CeB [Cmcm], no spin
functional: DFT-r2SCAN
V/N: 19.3 A^3/atom

NaTi5O4 [R-3m, #166]
functional: r²SCAN+rVV10
V/N: 11.5 A^3/atom

GdY2Sc3O6(O2)3 [Cm, #8]
functional: PBE0
V/N: 11.8 A^3/atom

Zr2CCl [R-3m]
functional: r²SCAN+rVV10
V/N: 16.4 A^3/atom

WZ indium phosphide
functional: r²SCAN+rVV10
V/N: 25.5 A^3/atom
experimental value: InP (F-43m): volume = 25.41 Å³/atom (diffraction)

Sc2Sn3Bi [I41/amd, #141]
functional: DFT-r2SCAN
V/N: 24.7 A^3/atom

Ca3Mg3Te2O12 [R3, #146]
functional: r²SCAN+rVV10
V/N: 12.5 A^3/atom

Al4Ge3O12 [I222]
functional: DFT-r2SCAN
V/N: 9.7 A^3/atom

NaGd15Ti15PO48 [P1, #1]
functional: r²SCAN+U
V/N: 11.8 A^3/atom

IrV3O9 [P-31c, #163]
functional: DFT-r2SCAN
V/N: 17.8 A^3/atom

Y2WOs3Si4 [C222, #21]
functional: DFT-r2SCAN
V/N: 17.0 A^3/atom

ordered AlAs0.5P0.5 [Pna21, #33]
functional: r²SCAN+rVV10
V/N: 21.6 A^3/atom

Bi3O2S2I [P4nc, #104]
functional: r²SCAN+D4
V/N: 22.9 A^3/atom

Ca2SnTe3 [P-3m1, #164]
functional: DFT-r2SCAN
V/N: 32.8 A^3/atom

CsBa3Cu3P3 [R3m, #160]
functional: r²SCAN+rVV10
V/N: 28.2 A^3/atom

ScZr6Pb2C6 [R-3m, #166]
functional: DFT-r2SCAN
V/N: 15.7 A^3/atom

Th3Os4Si4 [I-43m]
functional: DFT-r2SCAN
V/N: 19.3 A^3/atom

Ti2V4C5 [P2/m, #10]
functional: DFT-r2SCAN
V/N: 10.0 A^3/atom

AlSiTe [R-3m, #166]
functional: r²SCAN+D4
V/N: 27.3 A^3/atom

Ba2CeNbN4 [P4/nmm, #129]
functional: DFT-r2SCAN
V/N: 18.9 A^3/atom

palmierite-type Ba3Nb2O8 [R-3m]
functional: DFT-r2SCAN
V/N: 17.4 A^3/atom
experimental value: volume = 17.29 Å³/atom (diffraction)

K2Bi4O11 [R-3c]
functional: DFT-r2SCAN
V/N: 14.2 A^3/atom

Sr6Ca2As2Te5 [R-3m, #166]
functional: r²SCAN+rVV10
V/N: 34.8 A^3/atom

Co3NiSi8 [P4/mmm, #123]
functional: DFT-r2SCAN
V/N: 12.5 A^3/atom